| Crystal | Space group | System | Functional | Remark | Result | measured |
|---|---|---|---|---|---|---|
| InB3P4 | R3m | at 10 GPa | DFT-HSE06 | - | DOS near E_F (about ±0.2 eV) 0.105 states/eV per atom | - |
| orthorhombic intermetallic AgAl3 | Pmmm | - | HISS | - | DOS near E_F (about ±0.2 eV) 0.283 states/eV per atom | - |
| hexagonal titanium monosulfide | P6_3/mmc | -3.6% uniaxial strain along [1-100] | vdW-DF2 | - | DOS near E_F (about ±0.2 eV) 0.709 states/eV per atom; mean Fermi velocity ⟨v_F⟩ 2.412 10⁵ m/s; strain energy 7.283 meV atom⁻¹; uniaxial stress σ (positive in tension) -4.596 GPa | - |
| cubic intermetallic HfPdAgAl | F-43m | - | LAK | - | DOS near E_F (about ±0.2 eV) 0.357 states/eV per atom; mean Fermi velocity ⟨v_F⟩ 5.319 10⁵ m/s | - |
| Ti5InAl4 | P4/mmm | - | DFT (LDA) | - | DOS near E_F (about ±0.2 eV) 0.853 states/eV per atom | - |
| SrCa2LaNi | P4/mmm | -0.75% biaxial strain in the (100) plane | MS1 | - | DOS near E_F (about ±0.2 eV) 0.712 states/eV per atom; strain energy 1.096 meV atom⁻¹; mean biaxial stress (tension positive) -0.535 GPa | - |
| monoclinic palladium boride (Pd2B) | C2/m | on the lattice of Ni2B | DFT (LDA) | - | DOS near E_F (about ±0.2 eV) 0.232 states/eV per atom | - |
| tetragonal calcium rhodium nickel germanide (Ca2RhNiGe2) | P-4m2 | - | MS-B86bl | doubtful: it relaxed to a cell whose proportions differ from the given one's by over 8% | DOS near E_F (about ±0.2 eV) 0.717 states/eV per atom | - |
| tetragonal intermetallic Ag2ZnGa | I-4m2 | - | DFT (LDA) | - | DOS near E_F (about ±0.2 eV) 0.305 states/eV per atom; mean Fermi velocity ⟨v_F⟩ 9.162 10⁵ m/s | - |
| L10 CoPt | - | +2.4% uniaxial strain along [110] | BLYP | - | DOS near E_F (about ±0.2 eV) 1.124 states/eV per atom; mean Fermi velocity ⟨v_F⟩ 3.820 10⁵ m/s; spin polarization around the Fermi energy -65.96 %; maximum atom-resolved spin moment 1.952 μB | CoPt (P4/mmm): ordered moment = 1.7 μB (for Co, on a powder) |
| trigonal intermetallic Ta2Ru | P-3m1 | - | DFT-r2SCAN | - | DOS near E_F (about ±0.2 eV) 0.349 states/eV per atom | - |
| gray tin (tin) | - | - | r2SCAN+SOC | - | DOS near E_F (about ±0.2 eV) 0.040 states/eV per atom | - |